| Formula | Space group | Case | Theory | Remark | Result | observed |
|---|---|---|---|---|---|---|
| triclinic C8Br8O2Te2 | P-1 | - | DFT-LDA | doubtful | hole conductivity effective mass (directional harmonic mean) 4.177 mₑ | - |
| orthorhombic Co2O | Pnnm | keeping the Co2N lattice | hybrid DFT (HSE06) | - | density of states within about 0.4 eV of the Fermi energy 0.179 states/eV per atom; spin polarization near the Fermi level -78.52 %; largest atomic spin magnetic moment 2.041 Bohr magnetons | - |
| Cu3Au-type Pt3V | - | P = 6 GPa | DFT (r2SCAN) | - | mean atomic volume 14.6 A^3/atom | Pt3V (Pm-3m) at ambient pressure: volume = 14.59 Å³/atom (diffraction) |
| In3Al2P5 | R3m | - | DFT-LDA | doubtful | m_e* 0.10 mₑ | - |
| rhombohedral TaNi2ScO6 | R3 | - | DFT (PBEsol) | - | theoretical E_g (direct) 1.134 eV | - |
| orthorhombic InSb | Pmna | -1.5% axial strain in the [001] direction | DFT-LDA | - | density of states within about 0.4 eV of the Fermi energy 0.517 states/eV per atom | - |
| cubic Na3TeF | Pm-3m | - | PBEsol+D3(BJ) | - | m_e* 0.23 mₑ | - |
| rhombohedral Al4ZnAs4Te | R3m | - | MS2 | - | theoretical bandgap energy 1.36 eV | - |
| rhombohedral SrRaSTe | R3m | - | DFT (PBEsol) | - | single-crystal elastic constant C13 28.66 GPa; single-crystal elastic constant C33 61.60 GPa; single-crystal elastic constant C44 30.90 GPa; ν (Hill average) 0.263; aggregate compressional wave velocity V_P 3.479 km s⁻¹; polycrystalline transverse sound velocity 1.972 km s⁻¹ | - |
| tetragonal NbNaO3 | P4mm | - | DFT (r2SCAN) | - | formation energy -2.78 eV atom⁻¹ | NbNaO3 (orthorhombic perovskite, Pbcm): formation enthalpy = -1299 kJ/mol (powder, 298 K, oxide melt solution calorimetry with thermochemical cycle) |
| orthorhombic RuMn | Imma | - | DFT (r2SCAN) | - | formation energy -0.03 eV atom⁻¹ | - |
| GaB2N2P | P3m1 | - | hybrid DFT (HSE06) | - | theoretical E_g (direct) 1.320 eV | - |
| tetragonal O | P4_2/mnm | - | HSE06+D3(BJ) | doubtful: it relaxed to a cell whose proportions differ from the given one's by over 8% | theoretical bandgap energy 4.10 eV | - |
| hexagonal BaGe2 | P6/mmm | - | DFT (PBEsol) | - | mean atomic volume 27.4 A^3/atom | BaGe2 (I41/amd): volume = 27.76 Å³/atom (diffraction) |
| cubic Fe4MnV | F-43m | - | DFT (PBEsol) | doubtful | single-crystal elastic constant C44 119.7 GPa; largest atomic spin magnetic moment 3.204 Bohr magnetons; ν (Hill average) 0.257; aggregate compressional wave velocity V_P 6.264 km s⁻¹; polycrystalline transverse sound velocity 3.583 km s⁻¹; Debye temperature derived from elastic moduli 524.4 K | - |
| rhombohedral Sr3As2O4Te2 | R-3m | - | r²SCAN+D3(BJ) | doubtful: it includes the strain energy of another functional's geometry | formation energy -1.73 eV atom⁻¹ | - |